Calculated properties

[SCAN+rVV10] Li2CaGe in Fm-3m (remark: doubtful: the gap is so narrow that the bands may be crossed or inverted): computed band gap = 0.13 eV
[HSE06] Fe₃Co₂Ni in P3m1 (remark: not the ground state): computed band gap = 0.00 eV
[HSEsol] HgZnS₂, (11-20) film, about 8 Å thick (on the ordered crystal's own axes), with Te for the outermost S: computed band gap = 2.31 eV
[HSE06] MoRh2Cu in I4/mmm: computed band gap = 0.00 eV
[PBEsol] Ni₃Ag₃Sn₂ in R-3m, (11-20) surface plane, 10.9 Å film: computed band gap = 0.00 eV
[optB88-vdW] Sr₂MgBi₂ in Cmc2₁: computed band gap = 0.59 eV
[M06-HF] Ag3TeSeS2F in Cm: computed band gap = 7.11 eV
[HSE06] BaAg₂In₂ in P4/nmm: computed band gap = 0.00 eV
[HSE03] TiTaB₃ in Cmcm, (001) surface plane, 9.2 Å film: computed band gap = 0.00 eV
[HSE06] SnI₂ in C2/m: computed band gap = 2.17 eV; vs observed: band gap = 2.4 eV
[HSE06] InAl8 in I4/mmm, (001) surface, 8.0 Å film: computed band gap = 0.00 eV
[r2SCAN] InGaPSb in Cm, (010) surface plane, 8.5 Å film: computed band gap = 1.27 eV
[HSE06] Pd₂AuCuSn₄ in P-3m1: computed band gap = 0.00 eV
[HSE06] Ca2Ni2Ge in C2/c: computed band gap = 0.00 eV
[HISS] BaZnBiSb in I4/mmm, (100) surface plane, 4.5 Å film: computed band gap = 0.85 eV
[r2SCAN+SOC] YHfP₂ in R-3m, (11-20) surface plane, 3.8 Å film: computed band gap = 0.00 eV
[LDA] GaBiTe2 in R-3m, (10-10) surface, 5.1 Å film: computed band gap = 0.16 eV
[HSE06] AuAsTe in C2/m, (001) surface plane, 13.1 Å film (remark: doubtful): computed band gap = 0.32 eV
[HSE06] Pt₈Pd, (110) film, about 12 Å thick ({100} on the underlying cubic axes): computed band gap = 0.00 eV
[HISS+SOC] Bi₂OS₂ in C2/m, sheet, 2 layers: computed band gap = 2.15 eV; vs observed: bulk Bi2OS2 (tetragonal layered, CeOBiS2 type, P4/nmm): band gap = 0.99 eV (powder, diffuse reflectance)
[TASK] ScNbO₄ in C2/m: computed band gap = 4.38 eV; vs observed: ScNbO4 (monoclinic wolframite-type, P2/c): band gap = 4.8 eV (powder, UV-vis diffuse reflectance)
[r2SCAN+rVV10] RbNiBr3 in P63/mmc, (10-10) surface, 6.3 Å film (remark: not the ground state): computed band gap = 1.76 eV
[PBEsol] YPdNiIn in F-43m, (110) surface, 7.0 Å film: computed band gap = 0.00 eV
[HSE06] Co₃Ni in P-6m2: computed band gap = 0.00 eV
[r2SCAN+rVV10] Ru₂NiCuAl₄ in I4mm, (100) surface plane, 8.0 Å film: computed band gap = 0.00 eV
[PBEsol+DMFT] CrMnIrSi in F-43m, (110) surface plane, 6.2 Å film: computed band gap = 0.00 eV
[HISS] In2Ga2P3As in Cm, (010) surface, 10.1 Å film: computed band gap = 2.28 eV
[r2SCAN+D3(BJ)] La₂Rh₂Au in P4/mbm, (100) surface plane, 3.7 Å film: computed band gap = 0.00 eV
[PBEsol] Ti₂AlN MAX phase, (10-10) surface plane, 10.3 Å film: computed band gap = 0.00 eV; vs observed: bulk Ti2AlN (MAX phase, P63/mmc): band gap = 0 eV (a metal, no gap)
[MS0] Zr₂Ti₂N₃ in C2/m, (001) surface plane, 15.3 Å film: computed band gap = 0.00 eV
[PBEsol] KInSbH in R3m, (11-20) surface plane, 6.8 Å film: computed band gap = 0.50 eV
[HSE06+D3(BJ)] triclinic NbS₃: computed band gap = 0.98 eV; vs observed: band gap = 1.0 eV (photoconduction edge)